DFT results

When BiO3Y (space group R3c) is calculated with HSE (remark: without LO-TO splitting), the highest optical phonon frequency at Γ is 631 cm^-1. We ran r²SCAN+rVV10 on ordered Mg0.75Zn0.25Te(010) surface (space group Pmn21) and found that its ionization potential (IP) is 5.98 eV. When CuGa3P2Se2 (space group P-4m2) is calculated with HSE, the calculated Eg^dir is 1.57 eV and the calculated band gap including spin-orbit coupling is 1.52 eV. When B20 OsSi is calculated with r²SCAN+rVV10, the mean atomic volume is 13.4 A^3/atom. In experiments on OsSi (P213), the volume is 13.22 Å³/atom (diffraction). When Ca2Pd2Sn (space group C2/c) is calculated with r²SCAN+rVV10, the elongation of the Wulff polyhedron is 1.03, the flatness of the equilibrium crystal habit is 1, the fraction of the Wulff shape covered by the predominant {hkl} family is 17 %, the surface energy weighted by Wulff facet area fractions is 1.061 J/m^2, the energy of formation for a particle 5 nanometres in size is -0.624 eV atom⁻¹ and the sphericity of the equilibrium crystal shape is 0.96. We ran r²SCAN on HfRuSi(110) surface (space group Ima2) and found that its γ_surf is 2.61 J/m^2. We ran r²SCAN on CaGe2Mn2 (space group I4/mmm) and found that its calculated density is 5.19 g/cc, its decomposition energy (negative if stable) is -77 meV atom⁻¹, its cohesion energy is 3.78 eV atom⁻¹ and its Fermi-level density of states is 0.25 per eV per atom. We ran G0W0@r²SCAN on Al3BC3 (space group P63/mmc) and found that its calculated G₀W₀ quasiparticle band gap is 3.07 eV. When a neutral missing Se atom (V(Se)) in AlSe3Si (space group P-31m) (Se-rich limit) is calculated with r²SCAN, the defect formation energy is 2.33 eV. We ran r²SCAN+rVV10 on AgSb3Sn2(101) surface (space group Cc) and found that its γ_surf is 0.56 J/m^2. When CoO6Pb2W (space group C2/m) is calculated with r²SCAN+U, the calculated Eg^dir is 2.51 eV and the calculated band gap including spin-orbit coupling is 2.29 eV. When LaLi4P2 (space group R-3m) is calculated with r²SCAN, the magnetization M is 0.00 μB per atom. When AsAu3Ca2(111) surface (space group Fmmm) is calculated with r²SCAN, the γ_surf is 0.60 J/m^2. We ran r²SCAN on As as a dilute alloying solute in CN4Ti8 (space group P-4m2) and found that its solution energy of As on the Ti site is 2.28 eV, its solution energy of As on the Ti site at saturation is 4.53 eV and its change in supercell volume on replacing one titanium atom with arsenic is 5.4 Å^3. When Rb2CN2 (space group C2/m) (start: r²SCAN) is calculated with G0W0@r²SCAN, the smallest direct quasiparticle gap from G0W0 on top of r2SCAN is 5.61 eV and the difference between the direct and fundamental band gaps (G0W0 from r2SCAN) is 0.00 eV. We ran r²SCAN+rVV10 on Cl4InNa (space group Pbcn) and found that its mean atomic volume is 25.3 A^3/atom. We ran r²SCAN on Bi2CsTl5 (space group Immm) and found that its calculated density is 8.74 g/cc, its decomposition energy (negative if stable) is 44 meV atom⁻¹, its cohesion energy is 2.08 eV atom⁻¹ and its Fermi-level density of states is 0.39 per eV per atom. When HfSbTe (space group Immm) is calculated with r²SCAN+rVV10, the modulus of elasticity in shear is 56 GPa and the Young's modulus (Y) is 138 GPa. When Ho2O2S (space group P-3m1) is calculated with HSE (remark: 4f levels left out), the calculated Eg^dir is 4.32 eV. When Ba4O8PdTa(100) surface (space group Cmmm) is calculated with r²SCAN, the γ_surf is 0.79 J/m^2. We ran r²SCAN on B31 MnP and found that its formation energy per atom is -0.56 eV atom⁻¹. When MnP (Pnma) is measured, the formation enthalpy is -23 kcal/mol (298 K). When Mg8Hg7PbSi16As32 (space group I-4) is calculated with r²SCANh, the calculated band gap including spin-orbit coupling is 0.66 eV, the calculated density is 5.08 g/cc and the decomposition energy (negative if stable) is 27 meV atom⁻¹. When Hf24CrSi15 (space group Imm2) is calculated with r²SCAN, the magnetization M is 0.06 μB per atom. We ran HSE on strontianite (CO3Sr) and found that its magnetization M is 0.00 μB per atom.